PBEsol predicts that Hf2GeSn [R3m] has a density of states within about 0.2 eV of the Fermi level of 0.500 states/eV per atom, a mean Fermi velocity of 4.346 10⁵ m/s, a shear modulus (Hill average) of 39.98 GPa, a Young's modulus (Hill average) of 105.5 GPa, an elastic constant C11 of 120.0 GPa and an elastic constant C12 of 66.29 GPa.
AM05 gives CoAg3 [R-3m] a magnetic moment of 0.42 μB/atom.
LDA gives Li₂InFeO₄ [I-4m2] (+1.2% shear deformation between [100] and [001]) a mean distance to the nearest neighbour of 2.000 Å, a shortest distance from Li to its first shell of neighbours of 2.046 Å and a longest distance from Li to its first shell of neighbours of 2.244 Å.
optB88-vdW gives Mg3Zn5O8 [Pm] (Pm order with 46% unlike pairs) a volume of 12.2 Å³/atom.
LDA predicts that Ga₃PAsSb [P3m1] ((0001)-plane biaxial strain: +1.5%) has a volume of 23.7 Å³/atom.
PBE+U predicts that Sr2NbVO7 [Cmc21] has a volume of 13.8 Å³/atom.
PET-OMat-S (machine-learned potential) gives NaAs [F-43m] (remark: doubtful: the cell is unstable against strain in DFT) a shear modulus (Hill average) of 2.45 GPa, a Young's modulus (Hill average) of 6.82 GPa, a Poisson's ratio (Hill average) of 0.390, a longitudinal speed of sound in a polycrystal of 2.568 km/s, a transverse speed of sound in a polycrystal of 1.092 km/s and an elastic Debye temperature of 107.9 K.
LDA gives PdPtCo₂O₄ [C2/m] ((010)-plane biaxial strain: +2%) a longest distance from Co to its first shell of neighbours of 1.899 Å and a strain normal to the (010) plane of -1.617 %.
PBE gives Mn₂ZrTiO₆ [R3] ((0001)-plane biaxial strain: -0.75%) a largest spin moment on one atom of 4.667 μB.
GFN1-xTB (tight binding) predicts that TiS2 [P-3m1] (remark: doubtful: it relaxed to a cell whose proportions differ from the given one's by over 8%) has a volume of 17.3 Å³/atom. When it is measured, the volume is 19.14 Å³/atom (diffraction).
r2SCAN gives CuS [P4₂/mmc] a volume of 17.8 Å³/atom. When CuS (P63/mmc) is measured, the volume is 16.96 Å³/atom (295 K, diffraction).
GFN1-xTB (tight binding) predicts that In₇P₅As₂ [Imm2] (Imm2-type order, 43% pairs of dissimilar atoms) has a volume of 27.0 Å³/atom.
PW91 predicts that Na2NiF6 [Fm-3m] (remark: doubtful) has a hole mass (harmonic mean over directions) of 5.131 m_e.
r2SCAN predicts that MnCoTiO4 [Cmcm] has a largest spin moment on one atom of 4.510 μB.
PBE predicts that Sc3YB2N6 [Cm] has an electron effective mass of 1.28 m_e.
PBEsol predicts that MnSnNSb [P3m1] has a formation energy of 0.26 eV/atom.